{"compound": "orthorhombic SmAsTe", "space_group": "#62", "method": "r²SCAN+rVV10", "atomic volume [A^3/atom]": 26.1, "experiment": "volume 25.89 Å³/atom (293 K, diffraction)"}
{"compound": "rhombohedral CoCaF6", "space_group": "#148", "method": "r2SCAN", "atomic volume [A^3/atom]": 13.1}
{"compound": "yellow-phase rubidium tin iodide", "space_group": "#62", "method": "r²SCAN+rVV10", "atomic volume [A^3/atom]": 43.0, "experiment": "volume 41.84 Å³/atom (diffraction)"}
{"compound": "hexagonal Pd2DySb", "space_group": "#194", "method": "PBE", "atomic volume [A^3/atom]": 20.5}
{"compound": "rock-salt ZrSe", "space_group": "Fm-3m", "method": "r²SCAN+rVV10", "atomic volume [A^3/atom]": 20.3}
{"compound": "orthorhombic Be4MnSc", "space_group": "#65", "method": "r2SCAN", "atomic volume [A^3/atom]": 11.6}
{"compound": "monoclinic VTiBr4", "space_group": "#10", "method": "r²SCAN+U+rVV10", "atomic volume [A^3/atom]": 26.4}
{"compound": "triclinic LiClO4·H2O", "space_group": "#1", "method": "r²SCAN+rVV10", "atomic volume [A^3/atom]": 11.6}
{"compound": "hexagonal iron mononitride (FeN)", "space_group": "#186", "method": "r2SCAN", "atomic volume [A^3/atom]": 11.1, "experiment": "FeN (F-43m): volume 9.99 Å³/atom (diffraction)"}
{"compound": "rhombohedral sodium tantalate (NaTaO3)", "space_group": "#148", "system": "NM calculation", "method": "r2SCAN", "atomic volume [A^3/atom]": 12.8, "experiment": "NaTaO3 (Pnma): volume 11.74 Å³/atom (diffraction)"}
{"compound": "CsCuBr3", "space_group": "C2221", "method": "r²SCAN+rVV10", "atomic volume [A^3/atom]": 29.8, "experiment": "volume 30.98 Å³/atom (diffraction)"}
{"compound": "monoclinic GdEuO2Br", "space_group": "#12", "method": "PBE", "atomic volume [A^3/atom]": 20.8}
{"compound": "tetragonal Hf11Ge5O32", "space_group": "#81", "method": "HSE06", "atomic volume [A^3/atom]": 10.7}
{"compound": "triclinic Mo2NpK3O10", "space_group": "#2", "method": "r2SCAN", "atomic volume [A^3/atom]": 17.7}
{"compound": "tetragonal CuLi3S2", "space_group": "#122", "method": "HSE06", "atomic volume [A^3/atom]": 14.8}
{"compound": "ZrICl", "space_group": "C2/m", "method": "r²SCAN+rVV10", "atomic volume [A^3/atom]": 27.0}
{"compound": "hexagonal Zn3KCs2As3", "space_group": "#189", "method": "r²SCAN+rVV10", "atomic volume [A^3/atom]": 28.9}
{"compound": "orthorhombic NiMgSb", "space_group": "#62", "method": "PBE", "atomic volume [A^3/atom]": 18.7}
{"compound": "orthorhombic Lu2LiNaO4", "space_group": "#51", "method": "r2SCAN", "atomic volume [A^3/atom]": 12.2}
{"compound": "orthorhombic Cu3Tl2O4", "space_group": "#65", "method": "r²SCAN+rVV10", "atomic volume [A^3/atom]": 16.3}
{"compound": "monoclinic CuSe2S7", "space_group": "#5", "system": "NM calculation", "method": "PBE", "atomic volume [A^3/atom]": 37.3}
{"compound": "tetragonal Pb3Sr5", "space_group": "#140", "method": "r2SCAN", "atomic volume [A^3/atom]": 39.1}
{"compound": "Na2RhH5", "space_group": "Fmm2", "method": "r2SCAN", "atomic volume [A^3/atom]": 11.9}
{"compound": "tetragonal SnNaKTe5", "space_group": "#140", "method": "r2SCAN", "atomic volume [A^3/atom]": 34.5}
{"compound": "monoclinic UMnHg2O6", "space_group": "#5", "method": "r²SCAN+U", "atomic volume [A^3/atom]": 18.3}
{"compound": "rhombohedral MoVFeO7", "space_group": "#146", "method": "r2SCAN", "atomic volume [A^3/atom]": 17.4, "experiment": "MoVFeO7 (P-1): volume 14.30 Å³/atom (153 K, diffraction)"}
{"compound": "orthorhombic CmBO3", "space_group": "#19", "method": "r²SCAN+rVV10", "atomic volume [A^3/atom]": 10.9}
{"compound": "triclinic ReNF4", "space_group": "#1", "method": "r²SCAN+rVV10", "atomic volume [A^3/atom]": 14.7}
{"compound": "rhombohedral strontium nitride iodide (Sr2NI)", "space_group": "#166", "method": "r2SCAN", "atomic volume [A^3/atom]": 27.0, "experiment": "volume 26.83 Å³/atom (diffraction)"}
{"compound": "orthorhombic ScTeCl", "space_group": "#59", "method": "r²SCAN+rVV10", "atomic volume [A^3/atom]": 28.7}
{"compound": "orthorhombic B19 nitinol", "system": "NM calculation", "method": "r2SCAN", "atomic volume [A^3/atom]": 13.4, "experiment": "TiNi (P21/m): volume 13.70 Å³/atom (diffraction)"}
{"compound": "cubic spinel zinc germanate", "method": "PBE", "atomic volume [A^3/atom]": 10.8, "experiment": "Zn2GeO4 (R-3): volume 13.41 Å³/atom (diffraction)"}